DFT results

Q: What does HSE06 give for the (010) surface of orthorhombic barium magnesium tetrafluoride in Cmc2_1, #36 (thickness t = 7.3 Å)?
A: The theoretical E_gap is 8.6 eV.
Experimentally, bulk BaMgF4 (Cmc21) has an optical gap of 9.5 eV (absorption onset from transmission and excitation spectra).

Task: estimate the N12 result for orthorhombic MgHgSi2As4 in Ama2, #40.
Answer: V/N 23 Å^3/atom

Q: What does MACE-MPA-0 (machine-learned potential) give for monoclinic InGa2P2Sb in Cm, #8?
A: The V/N is 25 Å^3/atom.

Q: What does PBEsol+DMFT give for a (001) film of FeAs (about 9 Å thick, with Bi for the outermost As)?
A: The theoretical E_gap is 0.0 eV.

Q: What does EAM (force field) give for the (11-20) surface of AgCuAl4 in P3m1 (8.5 Å film)?
A: The surface energy per unit area is 1.1 J m-2.

Task: estimate the r2SCAN result for orthorhombic NbNi17 in Amm2, #38 (dopants on nearby sites).
Answer: electronic DOS in a window of about ±0.4 eV centered on the Fermi energy 1.326 states/eV per atom, degree of spin polarisation around EF -64.85 %, total magnetization of the cell 17.25 μB and maximum spin magnetic moment on a single atom 0.712 μB

Task: estimate the optB88-vdW result for Ga incorporated on the Si sublattice (site 3 of 4) in orthorhombic Pt3Ni3Ge2Si4 in Pmm2, #25 (1-in-16 replacement).
Answer: electronic DOS in a window of about ±0.4 eV centered on the Fermi energy 0.266 states/eV per atom

Q: What does r2SCAN+rVV10 give for N incorporated on the O sublattice (2-fold site) in rhombohedral NaBiHf2O6 in R3, #146 (1-in-18 replacement) (remark: doubtful: it includes the strain energy of another functional's geometry)?
A: The ΔE_sub is 5.2 eV.

Task: estimate the HISS result for the (100) surface of tetragonal SrYSe2F in P4/nmm, #129 (thickness t = 4.1 Å).
Answer: theoretical E_gap 2.7 eV

Q: What does rev-vdW-DF2 give for the (11-20) surface of Ti3InS6 in R-3 (11.6 Å film)?
A: The electronic DOS in a window of about ±0.2 eV centered on the Fermi energy is 0.405 states/eV per atom.

Q: What does HSE06 give for As incorporated on the P sublattice (next to 2 Pd and 2 Si) in orthorhombic PdSi2P3 in Imm2, #44 (1-in-15 replacement)?
A: The ΔE_sub is 0.3 eV.

Task: estimate the HISS result for the (100) surface of tetragonal NiAgCu2 in I4/mmm, #139 (thickness t = 9.3 Å).
Answer: theoretical E_gap 0.0 eV